MS-PBEl gives NbS (space group P63/mmc) (started as wurtzite) (remark: doubtful) a density of states within about 0.2 eV of the Fermi energy of 1.071 states/eV per atom.

SCAN predicts that CoGa2 (space group P4/mmm) has a density of states within about 0.2 eV of the Fermi energy of 0.504 states/eV per atom and a Fermi-surface average of v_F of 5.503 10⁵ m/s.

GGA-PBEsol gives TaCo (space group P4/mmm) (on the lattice of TaPd) a density of states within about 0.2 eV of the Fermi energy of 1.332 states/eV per atom, a Fermi-surface average of v_F of 3.785 10⁵ m/s, an elastic stiffness c11 of 255.2 GPa, an elastic stiffness c12 of 70.64 GPa, an elastic stiffness c13 of 80.58 GPa and an elastic stiffness c33 of 122.0 GPa.

optPBE-vdW predicts that Mn2Pd3Ni (space group C2/m) (-0.8% uniaxial strain parallel to [010]) has a density of states within about 0.2 eV of the Fermi energy of 0.666 states/eV per atom, a spin polarization near the Fermi level of -34.30 % and a maximum local spin moment of 3.820 μB.

GGA-PBEsol predicts that VWTiHf2N5 (space group Imm2) has a density of states within about 0.2 eV of the Fermi energy of 0.455 states/eV per atom.

HISS predicts that IrCuC4 (space group Cmmm) (on the lattice of IrCuO4) has a density of states within about 0.2 eV of the Fermi energy of 0.183 states/eV per atom.

GGA-PBEsol predicts that Hf2W (space group C2/m) has a density of states within about 0.2 eV of the Fermi energy of 0.922 states/eV per atom, a Voigt–Reuss–Hill shear modulus of 70.35 GPa, a Hill-averaged Young's modulus of 182.1 GPa, a VRH Poisson's ratio of 0.294, a longitudinal sound velocity v_l (polycrystalline) of 3.935 km s⁻¹ and a transverse wave speed c_T in a polycrystalline solid of 2.125 km s⁻¹.

WC predicts that Cr3VAl4 (space group P4/mmm) has a density of states within about 0.2 eV of the Fermi energy of 0.803 states/eV per atom, a spin polarization near the Fermi level of -8.20 % and a maximum local spin moment of 2.506 μB.

HSEsol gives La2GaAl2Pb (space group P-6m2) (in the unit cell of La2GaAl2Ge) a density of states within about 0.2 eV of the Fermi energy of 0.339 states/eV per atom.

r2SCAN+D3(BJ)-ATM gives Pd5Ag (space group C2/m) (-1% biaxial strain in the (001) plane) a density of states within about 0.2 eV of the Fermi energy of 1.561 states/eV per atom, a strain-induced change in total energy of 2.746 meV/atom and a mean in-plane stress σ_∥ (positive = tensile) of -3.095 GPa.

vdW-DF2 predicts that LuMn2Ge2 (space group I4/mmm) has a density of states within about 0.2 eV of the Fermi energy of 0.693 states/eV per atom, a spin polarization near the Fermi level of -17.22 % and a maximum local spin moment of 2.497 μB. When it is measured, the ordered moment is 2.32 μB (polycrystal, for Mn, 2 K, neutron powder diffraction).

rev-vdW-DF2 predicts that Nb2SSeTe2 (space group P3m1) has a density of states within about 0.2 eV of the Fermi energy of 0.932 states/eV per atom, an elastic stiffness c11 of 125.5 GPa, an elastic stiffness c12 of 35.34 GPa, an elastic stiffness c13 of 18.00 GPa, an elastic stiffness c33 of 45.89 GPa and an elastic stiffness c44 of -8.11 GPa.

LDA predicts that LaCd2SiN (space group Cmcm) has a density of states within about 0.2 eV of the Fermi energy of 0.243 states/eV per atom.

r2SCAN+SOC predicts that ordered Ta0.5Nb0.5Pd3 (space group P-6m2) (-1% (11-20) biaxial strain) has a density of states within about 0.2 eV of the Fermi energy of 0.499 states/eV per atom.

mBEEF predicts that Sr2Pt3LiBi4 (space group P-4m2) has a density of states within about 0.2 eV of the Fermi energy of 0.363 states/eV per atom.

HSE predicts that Ta3CaN (space group Cmcm) has a density of states within about 0.2 eV of the Fermi energy of 0.407 states/eV per atom.

LDA gives ZnIr2Ge (space group Fm-3m) a density of states within about 0.2 eV of the Fermi energy of 0.398 states/eV per atom, a Voigt–Reuss–Hill shear modulus of 61.52 GPa, a Hill-averaged Young's modulus of 171.5 GPa, an elastic stiffness c11 of 315.5 GPa, an elastic stiffness c12 of 246.8 GPa and an elastic stiffness c44 of 90.87 GPa.

GGA-PBEsol gives Y2Ga2Se (space group R-3m) (+1.5% biaxial strain in the (0001) plane) a density of states within about 0.2 eV of the Fermi energy of 0.255 states/eV per atom, a strain-induced change in total energy of 4.955 meV/atom and a mean in-plane stress σ_∥ (positive = tensile) of 2.508 GPa.

HSE gives Nb2MoRu (space group P4/mmm) a density of states within about 0.2 eV of the Fermi energy of 0.263 states/eV per atom.

HSE gives Nb2Co3Al (space group P4/mmm) a density of states within about 0.2 eV of the Fermi energy of 0.448 states/eV per atom.

GGA-PBEsol gives Ti3C2N (space group Immm) (at 9 gigapascals) a density of states within about 0.2 eV of the Fermi energy of 0.254 states/eV per atom.

r²SCAN gives VPd3 (space group Pm-3m) (-1% (001) biaxial strain) (remark: doubtful: the run may have ended in a false, metastable or unconverged electronic or spin state) a density of states within about 0.2 eV of the Fermi energy of 1.078 states/eV per atom, a Fermi-surface average of v_F of 2.372 10⁵ m/s, a spin polarization near the Fermi level of 78.41 %, a strain-induced change in total energy of 0.601 meV/atom and a mean in-plane stress σ_∥ (positive = tensile) of -2.143 GPa.

r2SCAN+rVV10 predicts that SrIr3Ga2 (space group P6/mmm) (remark: doubtful) has a density of states within about 0.2 eV of the Fermi energy of 0.466 states/eV per atom.

HSE gives AgInSeTe (space group R3m) (+2.4% (0001) biaxial strain) a density of states within about 0.2 eV of the Fermi energy of 0.173 states/eV per atom.

HSE gives Mn5Ni (space group P-62m) a density of states within about 0.2 eV of the Fermi energy of 0.825 states/eV per atom, an elastic stiffness c11 of 358.5 GPa, an elastic stiffness c12 of 358.9 GPa, an elastic stiffness c13 of 221.9 GPa, an elastic stiffness c33 of 545.8 GPa and an elastic stiffness c44 of 101.4 GPa.

LAK gives Nb3B4 (space group Immm) a density of states within about 0.2 eV of the Fermi energy of 0.275 states/eV per atom.

r²SCAN predicts that beta-CoGa (at 15 gigapascals) has a density of states within about 0.2 eV of the Fermi energy of 0.552 states/eV per atom and a Fermi-surface average of v_F of 2.860 10⁵ m/s.

r²SCAN gives Ta3ZnN (space group Cmcm) a density of states within about 0.2 eV of the Fermi energy of 0.349 states/eV per atom.

AM05 gives Ca2HfMoO6 (space group Fm-3m) a density of states within about 0.2 eV of the Fermi energy of 0.416 states/eV per atom.

r²SCAN predicts that MnP-type ZrTe has a density of states within about 0.2 eV of the Fermi energy of 0.390 states/eV per atom.

GGA-PBEsol gives Fe3GaCd2 (space group P4/mmm) (remark: doubtful) a density of states within about 0.2 eV of the Fermi energy of 0.940 states/eV per atom and a spin polarization near the Fermi level of -56.42 %.

SG4 predicts that ZnY2Pd3 (space group P4/mmm) (-1% (001) biaxial strain) (remark: doubtful: the k-mesh, or the interpolation on it, may be too coarse) has a density of states within about 0.2 eV of the Fermi energy of 0.507 states/eV per atom, a strain-induced change in total energy of 2.173 meV/atom and a mean in-plane stress σ_∥ (positive = tensile) of -1.026 GPa.